Relaxed structures from a DFT study of wurtzite CdS (P63mc) with Ga on 6.25% of the Cd sites (1.2×10²¹ cm⁻³); periodic array of neutral dopants, at the undoped r2SCAN+rVV10 lattice

They can include metastable forms, forms that only their symmetry keeps from distorting, and reference structures, such as a clean host or a free molecule. Many lattices were held, and may come from another functional.

A doped cell (Cd15GaS16), relaxed in r2SCAN on the undoped crystal's lattice:
{"group": "P3m1", "cell": {"a": 8.287, "c": 13.472}, "sites": [["Cd", "1a", 0, 0, 0.2479], ["Cd", "1a", 0, 0, 0.7526], ["Cd", "1c", "2/3", "1/3", 0.0007], ["Cd", "3d", 0.166, 0.3321, 0.5003], ["Cd", "3d", 0.1676, 0.3351, 0.0001], ["Cd", "3d", 0.5002, 0.0003, 0.2524], ["Cd", "3d", 0.501, 0.0021, 0.7486], ["Ga", "1c", "2/3", "1/3", 0.5013], ["S", "1a", 0, 0, 0.0599], ["S", "1a", 0, 0, 0.5636], ["S", "1c", "2/3", "1/3", 0.3258], ["S", "1c", "2/3", "1/3", 0.8123], ["S", "3d", 0.166, 0.3321, 0.3123], ["S", "3d", 0.1678, 0.3357, 0.8105], ["S", "3d", 0.5005, 0.001, 0.0641], ["S", "3d", 0.5098, 0.0195, 0.5566]]}
